Computed values

V8Ga4BC3 [R3m] (-1.6% biaxial strain in the (0001) plane) was studied in DFT (r2SCAN), where its mean density of states in a window of roughly ±0.4 eV centred on E_F equals 0.473 states/eV per atom, its ΔE vs. the undeformed cell equals 6.981 meV/atom and its mean biaxial stress (tension positive) equals -6.169 GPa.
VMo3S8 [P-6m2] (+1.5% biaxial strain in the (0001) plane) was studied in vdW-DF2, where its mean density of states in a window of roughly ±0.4 eV centred on E_F equals 0.162 states/eV per atom, its spin polarisation of the electronic states near the Fermi level equals -16.31 %, its maximum site-projected spin moment equals 1.118 μB, its ΔE vs. the undeformed cell equals 5.844 meV/atom and its mean biaxial stress (tension positive) equals 2.989 GPa.
Within DFT (r2SCAN), Al3MnY3SiGe [P-6] (spins alternating (0001) planes) is found to have a mean density of states in a window of roughly ±0.4 eV centred on E_F of 0.326 states/eV per atom and a maximum site-projected spin moment of 3.065 μB.
Within WC, RuAl2 [P4/mmm] is found to have a mean density of states in a window of roughly ±0.4 eV centred on E_F of 0.404 states/eV per atom.
Within r²SCAN-L, MoNb3Se2Te6 [P3m1] (-1.5% uniaxial strain along [1-100], other dimensions held) is found to have a mean density of states in a window of roughly ±0.4 eV centred on E_F of 0.681 states/eV per atom.
Pt5Cr [Pm] (+2.4% uniaxial strain along [010], other dimensions held) was studied in MS-PBEl, where its mean density of states in a window of roughly ±0.4 eV centred on E_F equals 1.085 states/eV per atom and its maximum site-projected spin moment equals 2.921 μB.
Within TASK, CuCo3LuC [P6/mmm] (+1.6% uniaxial strain along [0001], other dimensions held) is found to have a mean density of states in a window of roughly ±0.4 eV centred on E_F of 0.926 states/eV per atom.
orthorhombic dichromium boride (+1.2% biaxial strain in the (001) plane) was studied in DFT (r2SCAN), where its mean density of states in a window of roughly ±0.4 eV centred on E_F equals 0.766 states/eV per atom, its ΔE vs. the undeformed cell equals 5.524 meV/atom and its mean biaxial stress (tension positive) equals 7.803 GPa.
Al3Ni2Ru4Ti2Si [I4mm] was studied in DFT (r2SCAN), where its mean density of states in a window of roughly ±0.4 eV centred on E_F equals 0.323 states/eV per atom.
WSi2C3 [P3m1] (at 6 GPa) was studied in LAK, where its mean density of states in a window of roughly ±0.4 eV centred on E_F equals 0.241 states/eV per atom.
USiO4 [I41/amd] was studied in DFT (PBEsol) (remark: doubtful), where its mean density of states in a window of roughly ±0.4 eV centred on E_F equals 0.954 states/eV per atom and its spin polarisation of the electronic states near the Fermi level equals 99.15 %.
Within DFT (PBEsol), inverse trirutile V2WO6 (+0.75% uniaxial strain along [100]) is found to have a mean density of states in a window of roughly ±0.4 eV centred on E_F of 0.571 states/eV per atom, a spin polarisation of the electronic states near the Fermi level of 42.47 %, a maximum site-projected spin moment of 1.234 μB, a ΔE vs. the undeformed cell of 0.286 meV/atom and a uniaxial stress (tension positive) of 1.142 GPa. As measured, unstrained V2WO6 (P42/mnm) has an ordered moment of 0.9 μB (for V, neutron powder diffraction).